DFT results

When Co2Ga4NiY (R-3m, #166) is calculated with MACE-MPA-0 (machine-learned potential), the shear modulus (Hill average) is 52.95 GPa, the Young's modulus (Hill average) is 135.9 GPa, the elastic constant C11 is 212.6 GPa, the elastic constant C12 is 80.54 GPa, the elastic constant C13 is 55.73 GPa and the elastic constant C33 is 150.9 GPa.
When Hf2MnTe4 (C2/m, #12) is calculated with SevenNet-l3i5 (machine-learned potential), the shear modulus (Hill average) is 22.66 GPa, the Young's modulus (Hill average) is 57.79 GPa, the Poisson's ratio (Hill average) is 0.275, the longitudinal speed of sound in a polycrystal is 2.989 km/s, the transverse speed of sound in a polycrystal is 1.664 km/s and the elastic Debye temperature is 184.5 K.
When PSY (Pnma, #62) is calculated with PET-OMAD-S (machine-learned potential), the shear modulus (Hill average) is 60.89 GPa, the Young's modulus (Hill average) is 148.4 GPa, the Poisson's ratio (Hill average) is 0.219, the longitudinal speed of sound in a polycrystal is 6.166 km/s, the transverse speed of sound in a polycrystal is 3.700 km/s and the elastic Debye temperature is 457.4 K.
We ran N12 on FeH6Rb3 (Fm-3m, #225) and found that its shear modulus (Hill average) is 9.40 GPa, its Young's modulus (Hill average) is 24.79 GPa, its elastic constant C11 is 32.35 GPa, its elastic constant C12 is 17.93 GPa, its elastic constant C44 is 11.23 GPa and its largest spin moment on one atom is 1.068 μB.
When AgCu4Nb (F-43m, #216) is calculated with PET-OMat-S (machine-learned potential), the shear modulus (Hill average) is 62.90 GPa, the Young's modulus (Hill average) is 165.0 GPa, the elastic constant C11 is 211.0 GPa, the elastic constant C12 is 113.6 GPa, the elastic constant C44 is 74.68 GPa and the Poisson's ratio (Hill average) is 0.312.
We ran MACE-MPA-0 (machine-learned potential) on CaLa2Ni4Ga2 (C2/m) and found that its shear modulus (Hill average) is 21.18 GPa, its Young's modulus (Hill average) is 57.54 GPa, its Poisson's ratio (Hill average) is 0.358, its longitudinal speed of sound in a polycrystal is 3.844 km/s, its transverse speed of sound in a polycrystal is 1.806 km/s and its elastic Debye temperature is 224.2 K.
When Ti6In2N (P-3m1) is calculated with PET-OMat-S (machine-learned potential) (remark: doubtful: the cell is unstable against strain in DFT), the shear modulus (Hill average) is 57.82 GPa, the Young's modulus (Hill average) is 148.6 GPa, the elastic constant C11 is 188.4 GPa, the elastic constant C12 is 75.84 GPa, the elastic constant C13 is 71.12 GPa and the elastic constant C33 is 228.2 GPa.
We ran SevenNet-l3i5 (machine-learned potential) on AgInTe2 (P21, #4) and found that its shear modulus (Hill average) is 10.38 GPa, its Young's modulus (Hill average) is 28.30 GPa, its highest zone-centre vibration of the computed cell is 174.6 cm⁻¹, its energy relative to the Pna21 order is 25.20 meV/atom, its Poisson's ratio (Hill average) is 0.363 and its longitudinal speed of sound in a polycrystal is 2.926 km/s. In the lab, AgInTe2 (diamond-like, I-42d) shows a longitudinal speed of sound of 3.159 km/s (ceramic, ultrasonic resonance interference).
When Au4GaY (Cmmm, #65) is calculated with PET-OMat-S (machine-learned potential), the shear modulus (Hill average) is 20.24 GPa, the Young's modulus (Hill average) is 57.08 GPa, the Poisson's ratio (Hill average) is 0.410, the longitudinal speed of sound in a polycrystal is 3.194 km/s, the transverse speed of sound in a polycrystal is 1.247 km/s and the elastic Debye temperature is 154.7 K.
We ran SevenNet-0 (machine-learned potential) on Ca2LaNbO6 (C2/m, #12) and found that its shear modulus (Hill average) is 47.38 GPa, its Young's modulus (Hill average) is 125.7 GPa, its Poisson's ratio (Hill average) is 0.326, its longitudinal speed of sound in a polycrystal is 6.308 km/s, its transverse speed of sound in a polycrystal is 3.203 km/s and its elastic Debye temperature is 436.6 K.
We ran MACE-MPA-0 (machine-learned potential) on BiAsO4 (I41/amd) and found that its shear modulus (Hill average) is 37.25 GPa, its Young's modulus (Hill average) is 99.94 GPa, its elastic constant C11 is 175.2 GPa, its elastic constant C12 is 28.38 GPa, its elastic constant C13 is 80.29 GPa and its elastic constant C33 is 266.9 GPa.
When vacancy-ordered double perovskite Br6Cs2Te (Fm-3m, #225) is calculated with PBEsol, the shear modulus (Hill average) is 6.47 GPa, the Young's modulus (Hill average) is 16.38 GPa, the elastic constant C11 is 18.13 GPa, the elastic constant C12 is 8.37 GPa and the elastic constant C44 is 7.82 GPa.
We ran PBEsol on CsNa2Se4Ta (I-42m, #121) and found that its shear modulus (Hill average) is 6.16 GPa, its Young's modulus (Hill average) is 16.68 GPa, its elastic constant C11 is 38.31 GPa, its elastic constant C12 is 17.12 GPa and its elastic constant C13 is 10.80 GPa.
When BaO3Ti (Pm-3m, #221) (at 12 GPa) is calculated with PBEsol, the shear modulus (Hill average) is 138.0 GPa, the Young's modulus (Hill average) is 345.4 GPa, the elastic constant C11 is 413.1 GPa, the elastic constant C12 is 141.1 GPa and the elastic constant C44 is 139.3 GPa. As measured, BaO3Ti (P4mm) at ambient pressure has a shear modulus of 38 GPa (ceramic, 298 K, about 99% dense, ultrasonic). As measured, BaO3Ti (cubic, Pm-3m) at ambient pressure has a Young's modulus of 120 GPa (ceramic, above Tc), a C11 of 214 GPa, a C12 of 140 GPa and a C44 of 108 GPa (single crystal, paraelectric phase).
We ran MACE-MPA-0 (machine-learned potential) on Al2Ga5N5Sb2 (R3m, #160) and found that its shear modulus (Hill average) is 23.36 GPa, its Young's modulus (Hill average) is 63.52 GPa, its elastic constant C11 is 163.4 GPa, its elastic constant C12 is 69.00 GPa, its elastic constant C13 is 31.44 GPa and its elastic constant C33 is 111.7 GPa.
When La4Tl3 (R-3, #148) is calculated with PET-MAD-S 1.6 (machine-learned potential), the shear modulus (Hill average) is 14.58 GPa, the Young's modulus (Hill average) is 39.55 GPa, the elastic constant C11 is 70.18 GPa, the elastic constant C12 is 36.11 GPa, the elastic constant C13 is 32.74 GPa and the elastic constant C33 is 70.35 GPa.
We ran MACE-MPA-0 (machine-learned potential) on CsGd4O8Rb3 (R-3m, #166) and found that its shear modulus (Hill average) is 41.26 GPa, its Young's modulus (Hill average) is 104.4 GPa, its elastic constant C11 is 155.2 GPa, its elastic constant C12 is 47.38 GPa, its elastic constant C13 is 32.28 GPa and its elastic constant C33 is 135.5 GPa.
We ran PET-MAD-S 1.6 (machine-learned potential) on Ge3TaTi2 (Cmmm, #65) and found that its shear modulus (Hill average) is 48.67 GPa, its Young's modulus (Hill average) is 129.8 GPa, its Poisson's ratio (Hill average) is 0.334, its longitudinal speed of sound in a polycrystal is 4.798 km/s, its transverse speed of sound in a polycrystal is 2.397 km/s and its elastic Debye temperature is 316.7 K.
We ran MACE-MPA-0 (machine-learned potential) on HfCuSiP (P4/nmm) and found that its shear modulus (Hill average) is 94.90 GPa, its Young's modulus (Hill average) is 237.2 GPa, its elastic constant C11 is 286.7 GPa, its elastic constant C12 is 116.0 GPa, its elastic constant C13 is 93.52 GPa and its elastic constant C33 is 248.2 GPa.
We ran PET-OMAD-S (machine-learned potential) on Ge3S3SeSn3Te2 (P1, #1) (P1 order with 50% unlike pairs) and found that its shear modulus (Hill average) is 18.73 GPa, its Young's modulus (Hill average) is 48.62 GPa, its highest zone-centre vibration of the computed cell is 234.6 cm⁻¹, its Poisson's ratio (Hill average) is 0.298, its longitudinal speed of sound in a polycrystal is 3.390 km/s and its transverse speed of sound in a polycrystal is 1.819 km/s.
When BiP2Y3 (P-3m1, #164) is calculated with PET-OMat-S (machine-learned potential), the shear modulus (Hill average) is 31.61 GPa, the Young's modulus (Hill average) is 82.53 GPa, the elastic constant C11 is 109.0 GPa, the elastic constant C12 is 40.20 GPa, the elastic constant C13 is 60.61 GPa and the elastic constant C33 is 95.68 GPa.
We ran SevenNet-l3i5 (machine-learned potential) on Mn5Pt (P-62m, #189) (on the lattice of Mn5Ni) and found that its shear modulus (Hill average) is 76.91 GPa, its Young's modulus (Hill average) is 218.1 GPa, its elastic constant C11 is 586.5 GPa, its elastic constant C12 is 463.9 GPa, its elastic constant C13 is 317.6 GPa and its elastic constant C33 is 623.7 GPa.
We ran SevenNet-l3i5 (machine-learned potential) on Ag4InBi (F-43m) and found that its shear modulus (Hill average) is 11.05 GPa, its Young's modulus (Hill average) is 31.29 GPa, its elastic constant C11 is 70.43 GPa, its elastic constant C12 is 57.19 GPa, its elastic constant C44 is 15.58 GPa and its Poisson's ratio (Hill average) is 0.415.
We ran PET-OMAD-S (machine-learned potential) on Al2In2Sb5Sc (R3m, #160) and found that its shear modulus (Hill average) is 13.87 GPa, its Young's modulus (Hill average) is 37.82 GPa, its elastic constant C11 is 71.74 GPa, its elastic constant C12 is 31.92 GPa, its elastic constant C13 is 31.50 GPa and its elastic constant C33 is 82.34 GPa.